* ZrSi7C8 (P3m1): MACE-MPA-0 (machine-learned potential) enthalpy of formation -0.2 eV atom⁻¹
* WSeO6 (P21): PBE (remark: doubtful) direction-averaged hole mass m_h (harmonic mean) 2.010 m_e
* rhombohedral Cd2AsI (R3m): PBE+D3(BJ) unit cell dimension a 4.506 Å, c-axis lattice parameter 22.50 Å, D_calc 5.372 g cm⁻³, average nearest-neighbor distance 2.680 Å
* covellite CuS: LDA cell volume per atom 16 Å³ per atom [measured: volume = 16.96 Å³/atom (295 K, diffraction)]
* hexagonal calcium cobalt boride Ca3Co13B2 (P6/mmm): PBE maximum site-projected spin moment 1.740 μ_B
* hexagonal ordered W0.5Mo0.5N (P-6m2), (0001) biaxial strain, ε = +1%: PET-MAD-S 1.6 (machine-learned potential) strain-induced change in total energy 3.264 meV per atom, mean in-plane normal stress in the tension-positive convention 4.910 GPa
* tetragonal VNO5 (P4/n): r2SCAN net spin moment 0.0 μB per atom
* GeO2 (P6322): TPSS theoretical bandgap 3.4 eV [measured: GeO2 (rutile, P42/mnm): band gap = 4.68 eV (10 K, optical absorption)]
* W2MoCrN4 (P-3m1), +1.5% uniaxial strain along [11-20]: LDA (remark: doubtful) electronic density of states near the Fermi level (within about 0.2 eV) 0.451 states/eV per atom, strain-induced change in total energy 3.857 meV per atom, uniaxial normal stress (compression negative) 8.557 GPa
* rhombohedral cadmium zinc tin oxide CdZnSn2O6 (R3): PBEsol (remark: doubtful) ε(0) 14
* WP (P63/mmc): PBE electronic density of states near the Fermi level (within about 0.2 eV) 0.966 states/eV per atom, relative energy E_rel vs. the WC-type polymorph 679.5 meV per atom
* PbNbO3 (Pm-3m), on the lattice of BaNbO3: r2SCAN bulk elastic modulus 170 GPa
* BiSb (R3m), +1.5% biaxial strain in the (11-20) plane: PBE cell volume per atom 35 Å³ per atom
* delafossite LuAgO2 (R-3m): MACE-MPA-0 (machine-learned potential) cell volume per atom 16 Å³ per atom
* trigonal TiSiCSn (P3m1): PBE electronic density of states near the Fermi level (within about 0.2 eV) 0.780 states/eV per atom, mean Fermi velocity ⟨v_F⟩ 1.878 10⁵ m/s, spin polarisation of the electronic states near the Fermi level 9.72 %, maximum site-projected spin moment 0.172 μ_B
* orthorhombic strontium bismuth tantalum oxide Sr2BiTaO6 (Pmm2): LDA theoretical bandgap 1.7 eV
* trirutile CoSb2O6: rSCAN net spin moment 0.3 μB per atom
* rhombohedral ordered Li0.5Na0.5Cl (R-3m), 9 GPa: PBEsol cell volume per atom 16 Å³ per atom
* rhombohedral Mo2RhNiAl4 intermetallic (R-3m), 12 GPa: LDA electronic density of states near the Fermi level (within about 0.2 eV) 1.002 states/eV per atom
* orthorhombic mercury gallium sulfide HgGa2S4 (Aem2): PW91 (remark: doubtful: it includes the strain energy of another functional's geometry) energy relative to the I-4 ordering 23.15 meV per atom
* ilmenite CdSnO3, +2.4% [0001] uniaxial strain: PBEsol average transverse strain -0.566 %
* tetragonal vanadium oxide VO2 (I41/amd): PET-OMat-S (machine-learned potential) cell volume per atom 11 Å³ per atom [measured: VO2 (P21/c): volume = 9.79 Å³/atom (diffraction)]
* monoclinic scandium aluminum oxide ScAlO3 (C2/m), in the unit cell of ScGaO3: PBE theoretical direct band gap 4.231 eV
* trigonal ordered Sn0.25Si0.75O2 (P3), (0001) biaxial strain, ε = -1.5%: rigid-ion Morse (force field) cell volume per atom 18 Å³ per atom
* orthorhombic ordered Sn0.5Ge0.5O (Cmc21): rev-vdW-DF2 cell volume per atom 17 Å³ per atom
* B2 AgZn, +0.5% [111] uniaxial strain: PBEsol+SOC theoretical bandgap 0.0 eV [measured: unstrained AgZn (phase not stated): band gap = 0 eV (metallic, no gap)]
* NaCl-type AgI: HSE06@PBE theoretical direct band gap 3.274 eV [measured: AgI (P63mc): band gap = 2.8 eV]
* orthorhombic cadmium zinc sulfide Cd2ZnS3 (Imm2), 3 GPa: PBEsol+D3(BJ) theoretical bandgap 1.2 eV
* Cd3HgTe4 (Cm): MACE-MPA-0 (machine-learned potential) cell volume per atom 37 Å³ per atom
* hexagonal Ba3SrH6N2Se12 (P-6): r2SCAN cell volume per atom 24 Å³ per atom
* Ga2AlAs3 (P63mc): optB88-vdW theoretical direct band gap 0.345 eV
* tetragonal strontium iridium nickel oxide Sr2IrNiO6 (I4/m), 12 GPa: PBE maximum site-projected spin moment 1.633 μ_B